{"compound": "hexagonal MgB2", "system": "-1.6% (11-20) biaxial strain", "method": "DFT-PBE", "density of states within about 0.2 eV of the Fermi level [states/eV per atom]": 0.232, "mean Fermi velocity [10⁵ m/s]": 8.425, "Drude plasma energy (mean over directions) [eV]": 7.191, "resistivity times mean free path, ρλ (mean over directions) [10⁻¹⁶ Ω m²]": 8.771, "energy relative to the unstrained cell [meV/atom]": 5.997, "mean in-plane stress, positive in tension [GPa]": -6.441, "experiment": "unstrained MgB2 (P6/mmm): plasma energy = 6.3 eV (in the basal plane, 295 K, ellipsometry and reflectivity)"}
{"compound": "Cu2Al3", "space_group": "P-3m1", "system": "+2% biaxial strain in the (0001) plane", "method": "DFT-PBEsol", "volume [Å³/atom]": 15.0}
{"compound": "ordered BeSe0.5S0.5", "space_group": "P-4m2", "method": "r²SCAN+D4", "remark": "doubtful: it includes the strain energy of another functional's geometry", "energy of mixing from BeSe and BeS in the F-43m structure [meV/atom]": 15.76}
{"compound": "fcc Pb", "method": "WC", "remark": "doubtful", "density of states within about 0.4 eV of the Fermi level [states/eV per atom]": 0.479}
{"compound": "NiSi2", "space_group": "Fm-3m", "system": "at 5 GPa", "method": "DFT-PBEsol", "density of states within about 0.2 eV of the Fermi level [states/eV per atom]": 0.293, "mean Fermi velocity [10⁵ m/s]": 6.379, "Drude plasma energy (mean over directions) [eV]": 5.446, "resistivity times mean free path, ρλ (mean over directions) [10⁻¹⁶ Ω m²]": 13.18, "experiment": "NiSi2 (Fm-3m) at ambient pressure: plasma energy = 4.6 eV (Drude fit to optical constants)"}
{"compound": "ordered AlP0.5As0.5", "space_group": "P-4m2", "system": "+1% (001) biaxial strain", "method": "HSE06@PBE", "theoretical band gap [eV]": 1.93}
{"compound": "In2GaP2As", "space_group": "I-4m2", "method": "PET-OMAD-S (machine-learned potential)", "formation energy [eV/atom]": -0.24}
{"compound": "2H-SnS2", "space_group": "P-3m1", "method": "PBEsol on HSE06 bands + SOC", "hole mobility at 300 K (in the basal plane) [cm²/(V s)]": 5.840, "hole mobility at 300 K (along c) [cm²/(V s)]": 40.09, "hole mobility at 300 K (in the strained plane, on average) [cm²/(V s)]": 5.840, "hole mobility at 300 K (normal to the strained plane) [cm²/(V s)]": 40.09}
{"compound": "Ba2TeSe", "space_group": "P4/mmm", "method": "DFT-PBEsol", "transverse speed of sound in a polycrystal [km/s]": 1.966, "elastic Debye temperature [K]": 192.5}
{"compound": "L11 PtCu", "space_group": "R-3m", "method": "DFT (r2SCAN)", "density of states within about 0.2 eV of the Fermi level [states/eV per atom]": 0.389, "mean Fermi velocity [10⁵ m/s]": 7.976, "Drude plasma energy (mean over directions) [eV]": 7.218, "Drude plasma energy (in the basal plane) [eV]": 8.089, "Drude plasma energy (along c) [eV]": 5.045, "resistivity times mean free path, ρλ (mean over directions) [10⁻¹⁶ Ω m²]": 8.099}
{"compound": "ordered Ge0.25Si0.75", "space_group": "P3m1", "system": "-3% (0001) biaxial strain", "method": "DFT-PBEsol", "remark": "doubtful: the gap is so narrow that the bands may be crossed or inverted", "theoretical smallest direct gap [eV]": 0.986}
{"compound": "vacancy-ordered double perovskite Rb2SnCl6", "system": "pressure: 1.5 GPa", "method": "DFT-PBEsol", "theoretical band gap [eV]": 2.27, "experiment": "Rb2SnCl6 (Fm-3m) at ambient pressure: optical gap = 4.42 eV (powder, diffuse reflectance)"}
{"compound": "VZn3", "space_group": "Pm-3m", "system": "at 2 GPa", "method": "DFT-PBEsol", "volume [Å³/atom]": 13.2, "experiment": "VZn3 (Pm-3m) at ambient pressure: volume = 14.24 Å³/atom (diffraction)"}
{"compound": "zinc blende InP", "method": "DFT-PBEsol", "hole mass (harmonic mean over directions) [m_e]": 0.111, "shear modulus (Hill average) [GPa]": 32.28, "Young's modulus (Hill average) [GPa]": 83.42, "elastic constant C11 [GPa]": 94.73, "elastic constant C12 [GPa]": 53.03, "experiment": "hole mass = 0.6 m_e (298 K, density-of-states), shear modulus = 33 GPa, Young's modulus = 92 GPa (zincblende, single crystal, 300 K, any direction within (111) plane, derived from measured elastic constants, ultrasound velocity), C11 = 102.2 GPa (single crystal, 298 K), C12 = 57.6 GPa (cubic ZnS structure)"}
{"compound": "LaInGe", "space_group": "P6_3/mmc", "method": "PET-OMAD-S (machine-learned potential)", "formation energy [eV/atom]": -0.53}
{"compound": "NaGe2", "space_group": "P-3m1", "system": "on the lattice of SrGe2", "method": "DFT (LDA)", "lowest optical phonon at the zone centre (negative if imaginary) [cm⁻¹]": 100.1}
{"compound": "Mg2Si", "space_group": "Fm-3m", "system": "+1.6% uniaxial strain along [111]", "method": "DFT-PBEsol", "remark": "doubtful: the gap is so narrow that the bands may be crossed or inverted", "theoretical band gap [eV]": 0.07, "experiment": "unstrained Mg2Si (cubic, Fm-3m): band gap = 0.77 eV"}
{"compound": "Si2GeSn", "space_group": "Pmm2", "system": "+0.75% biaxial strain in the (001) plane", "method": "PBE0", "remark": "doubtful: the step to a band edge, which was taken from another method's bands, may not hold here", "theoretical smallest direct gap [eV]": 1.551}
{"compound": "B1 ZrN", "method": "DFT-PBE", "density of states within about 0.2 eV of the Fermi level [states/eV per atom]": 0.321, "mean Fermi velocity [10⁵ m/s]": 10.55}
{"compound": "PbSb2O6", "space_group": "P-31m", "method": "DFT-PBEsol", "bulk modulus [GPa]": 102}
{"compound": "SiO2", "space_group": "Cc", "method": "DFT-PBEsol", "volume [Å³/atom]": 15.5, "experiment": "volume = 14.65 Å³/atom (diffraction)"}
{"compound": "O3-NaCoO2", "space_group": "R-3m", "method": "B3LYP", "theoretical smallest direct gap [eV]": 4.245}
{"compound": "B2 ScAg", "space_group": "Pm-3m", "method": "AM05", "volume [Å³/atom]": 19.3, "experiment": "volume = 19.86 Å³/atom (diffraction)"}
{"compound": "zinc blende BP", "space_group": "F-43m", "method": "DFT-PBEsol", "electron effective mass [m_e]": 0.31, "experiment": "electron mass = 0.67 m_e (zincblende, 300 K)"}
{"compound": "Pt7Cu", "space_group": "Fm-3m", "method": "DFT (LDA)", "density of states within about 0.2 eV of the Fermi level [states/eV per atom]": 1.163}
{"compound": "InGa2Sb3", "space_group": "I-4m2", "method": "PET-OMAD-S (machine-learned potential)", "remark": "without LO-TO splitting", "highest zone-center phonon [cm-1]": 206}
{"compound": "Sr2PbO3", "space_group": "Immm", "method": "DFT-PBEsol", "lowest optical phonon at the zone centre (negative if imaginary) [cm⁻¹]": -158.7}
{"compound": "antifluorite Na2Se", "system": "+3% (001) biaxial strain", "method": "PBEsol on HSE06 bands + SOC", "electron mobility at 300 K (mean over directions) [cm²/(V s)]": 89.82, "electron mobility at 300 K (in the strained plane, on average) [cm²/(V s)]": 90.54, "electron mobility at 300 K (normal to the strained plane) [cm²/(V s)]": 88.36}
{"compound": "L12 PdCu3", "space_group": "Pm-3m", "method": "DFT-PBE", "density of states within about 0.2 eV of the Fermi level [states/eV per atom]": 0.374}
{"compound": "antifluorite Rb2Se", "system": "+1.5% (001) biaxial strain", "method": "DFT-PBEsol", "longitudinal speed of sound in a polycrystal [km/s]": 2.693, "transverse speed of sound in a polycrystal [km/s]": 1.466, "elastic Debye temperature [K]": 139.4}
{"compound": "galena (PbS)", "space_group": "Fm-3m", "method": "DFT-PBEsol", "theoretical smallest direct gap [eV]": 0.195, "experiment": "smallest direct gap = 0.41 eV (rocksalt, 300 K)"}
{"compound": "HfZrC2", "space_group": "P-6m2", "method": "DFT (r2SCAN)", "formation energy [eV/atom]": -0.87}